First-principles data

[HSE12] Pt2RhAl in P4/mmm: density of states within about 0.2 eV of the Fermi level = 0.371 states/eV per atom, mean Fermi velocity = 7.300 10⁵ m/s, shear modulus (Hill average) = 124.7 GPa, Young's modulus (Hill average) = 321.9 GPa, elastic constant C11 = 370.9 GPa, elastic constant C12 = 215.8 GPa
[DFT-r2SCAN] SnSiO4 in I-4, +3% biaxial strain in the (001) plane: lowest optical phonon at the zone centre (negative if imaginary) = 119.4 cm⁻¹
[DFT-HSE06] Hf3MoAl2 in P-3m1, No. 164 (remark: doubtful: it includes the strain energy of another functional's geometry): formation energy = -0.40 eV/atom
[PET-MAD-S 1.6 (machine-learned potential)] MgCd2ZnTe4 in I-4: volume = 33.0 Å³/atom
[DFT-HSE06] Y2Ge in R-3m, No. 166: lowest optical phonon at the zone centre (negative if imaginary) = 130.9 cm⁻¹
[DFT-PBEsol] wurtzite cadmium telluride: volume = 34.4 Å³/atom; vs lab value: CdTe (F-43m): volume 34.01 Å³/atom (diffraction)
[DFT-r2SCAN] CaGa4P4S in R3m (remark: without LO-TO splitting): highest zone-center phonon frequency = 391 cm-1
[GLLB-SC] Ba2MgS3 in Immm, No. 71: mean electron effective mass = 0.47 m_e
[AM05] SnTe3 in P4/mmm (remark: doubtful: the k-mesh, or the interpolation on it, may be too coarse): density of states within about 0.2 eV of the Fermi level = 0.483 states/eV per atom, mean Fermi velocity = 10.01 10⁵ m/s
[r2SCAN+rVV10] Hf2ZrSnSe6S2 in C2, No. 5: mean distance from Se to its 3 nearest neighbours = 2.690 Å, mean distance from S to its 3 nearest neighbours = 2.570 Å
[DFT-PBEsol] InGa2P2As in Imm2, No. 44: lowest optical phonon at the zone centre (negative if imaginary) = 64.07 cm⁻¹, mean lattice thermal conductivity at 300 K = 24.06 W/(m K), mean lattice thermal conductivity at 300 K with a single isotope of each element = 24.38 W/(m K)
[DFT-r2SCAN] IrPtSn4 in P4/mmm, +0.8% biaxial strain in the (001) plane: strain normal to the (001) plane = -0.781 %